tetragonal Ga2N7Sc2Y3 [I4/mmm] by DFT-PBEsol (remark: without LO-TO splitting) -> highest zone-center phonon 731 cm⁻¹
tetragonal Ba2NRuZn [P4/mmm] by DFT (r2SCAN) (remark: without LO-TO splitting) -> highest zone-center phonon 647 cm⁻¹
rhombohedral Br6Rb3Y [R-3] by PET-MAD-S 1.6 (machine-learned potential) (remark: without LO-TO splitting) -> highest zone-center phonon 179 cm⁻¹
monoclinic Cd6S5Te [Cm] by DFT-PBEsol (remark: without LO-TO splitting) -> highest zone-center phonon 291 cm⁻¹
rhombohedral Co3NbSi4 [R3] by GFN1-xTB (tight binding) (remark: without LO-TO splitting) -> highest zone-center phonon 425 cm⁻¹
MgHgZnCdTe4 [Cm] by DFT (r2SCAN) (remark: without LO-TO splitting) -> highest zone-center phonon 256 cm⁻¹
D019 Fe3Ga [P63/mmc], uniaxial strain ε = -0.8% along [0001] by DFT-PBEsol (remark: without LO-TO splitting) -> highest zone-center phonon 314 cm⁻¹
tetragonal AgPtTi [P4/nmm] by PET-MAD-S 1.6 (machine-learned potential) (remark: without LO-TO splitting) -> highest zone-center phonon 248 cm⁻¹
monoclinic ordered Hf0.5Zr0.5Se2 [C2/m] by r2SCAN+rVV10 (remark: without LO-TO splitting) -> highest zone-center phonon 242 cm⁻¹
tetragonal KN3 [P4/mmm] by DFT (r2SCAN) (remark: without LO-TO splitting) -> highest zone-center phonon 2235 cm⁻¹; vs measured: KN3 (I4/mcm): highest zone-centre phonon = 2002 cm⁻¹ (infrared)
cubic Be4OSe3 [P-43m], uniaxial strain ε = -2% along [110] by N12 (remark: without LO-TO splitting) -> highest zone-center phonon 681 cm⁻¹
orthorhombic HfIn3Nb2Ti6 [Cmmm], +2.4% equibiaxial strain in (001) by DFT (r2SCAN) (remark: without LO-TO splitting) -> highest zone-center phonon 242 cm⁻¹
tetragonal Cu4Hg [I4/m] by DFT-PBEsol (remark: without LO-TO splitting) -> highest zone-center phonon 203 cm⁻¹
3C-AlN, +1.5% equibiaxial strain in (001) by DFT (r2SCAN) (remark: without LO-TO splitting) -> highest zone-center phonon 660 cm⁻¹; vs measured: AlN (F-43m): highest zone-centre phonon = 646 cm⁻¹ (film, infrared spectroscopic ellipsometry)
rhombohedral ordered In0.25Ga0.75P0.75As0.25 [R3m], -0.5% equibiaxial strain in (0001) by hybrid DFT (HSE06) (remark: without LO-TO splitting) -> highest zone-center phonon 376 cm⁻¹
tetragonal MgSn2Y [I4/mmm] by hybrid DFT (HSE06) (remark: without LO-TO splitting) -> highest zone-center phonon 225 cm⁻¹